{"compound": "monoclinic Ge3SiC", "space_group": "#8", "method": "PET-OMat-S (machine-learned potential)", "volume per atom [Å^3/atom]": 17.8}
{"compound": "InGaNAs", "space_group": "P3m1", "method": "PET-MAD-S 1.6 (machine-learned potential)", "volume per atom [Å^3/atom]": 19.0}
{"compound": "orthorhombic Ta2NbWO8", "space_group": "#47", "method": "r2SCAN", "volume per atom [Å^3/atom]": 11.6}
{"compound": "orthorhombic Ga3PAsSb", "space_group": "#44", "method": "LDA", "volume per atom [Å^3/atom]": 23.0}
{"compound": "monoclinic ordered W0.5Mo0.5S2", "space_group": "#6", "method": "MACE-MPA-0+D3(BJ) (machine-learned potential)", "volume per atom [Å^3/atom]": 17.7}
{"compound": "tetragonal GaAl2NP2", "space_group": "#119", "method": "MACE-MPA-0 (machine-learned potential)", "volume per atom [Å^3/atom]": 16.6}
{"compound": "InGaAlP3", "space_group": "P3m1", "method": "PBE", "volume per atom [Å^3/atom]": 22.6}
{"compound": "tetragonal ordered CdSe0.5S0.5", "space_group": "#115", "method": "PET-MAD-S 1.6 (machine-learned potential)", "volume per atom [Å^3/atom]": 27.0}
{"compound": "MnP-type nickel monosilicide", "method": "CHGNet 0.3.0 (machine-learned potential)", "volume per atom [Å^3/atom]": 12.2, "lab value": "volume 12.09 Å³/atom (diffraction)"}
{"compound": "orthorhombic zinc silicon nitride", "method": "PET-OMat-S (machine-learned potential)", "volume per atom [Å^3/atom]": 10.6}
{"compound": "TaN", "space_group": "P63/mmc", "method": "PBEsol", "volume per atom [Å^3/atom]": 10.6, "lab value": "volume 9.89 Å³/atom (diffraction)"}
{"compound": "L11 NiCu", "method": "PBEsol", "volume per atom [Å^3/atom]": 10.8}
{"compound": "GeO2", "space_group": "P43212", "method": "SevenNet-l3i5 (machine-learned potential)", "volume per atom [Å^3/atom]": 15.8, "lab value": "GeO2 (P42/mnm): volume 9.20 Å³/atom (diffraction)"}
{"compound": "rhombohedral lanthanum aluminum oxide", "space_group": "#167", "method": "SevenNet-l3i5 (machine-learned potential)", "volume per atom [Å^3/atom]": 11.1, "lab value": "volume 11.05 Å³/atom (diffraction)"}
{"compound": "monoclinic ordered Sn0.5Ge0.5Sb2Te2S2", "space_group": "#8", "method": "rev-vdW-DF2", "volume per atom [Å^3/atom]": 28.4}
{"compound": "monoclinic ordered Zr0.5Ti0.5O2", "space_group": "#12", "method": "PBEsol", "volume per atom [Å^3/atom]": 12.7}
{"compound": "In3Sb", "space_group": "Pmm2", "method": "LDA", "volume per atom [Å^3/atom]": 25.3}
{"compound": "Ga2AlSbAs2", "space_group": "Imm2", "method": "PBEsol", "volume per atom [Å^3/atom]": 24.9}
{"compound": "Cd5Se2Te3", "space_group": "I-4m2", "method": "PBEsol", "volume per atom [Å^3/atom]": 31.7}
{"compound": "cubic NbLi", "space_group": "#221", "method": "PBEsol", "volume per atom [Å^3/atom]": 14.8}
{"compound": "monoclinic SiGe2C2", "space_group": "#8", "method": "GFN1-xTB (tight binding)", "volume per atom [Å^3/atom]": 14.7}
{"compound": "monoclinic ordered Ge0.5Sn0.5Hf2N4", "space_group": "#6", "method": "PBE", "volume per atom [Å^3/atom]": 15.6}
{"compound": "monoclinic ordered Ga0.4Al0.6Sb", "space_group": "#5", "method": "PET-MAD-S 1.6 (machine-learned potential)", "volume per atom [Å^3/atom]": 29.3}
{"compound": "rhombohedral ordered Cs1.5Rb0.5O", "space_group": "#166", "method": "LDA", "volume per atom [Å^3/atom]": 29.8}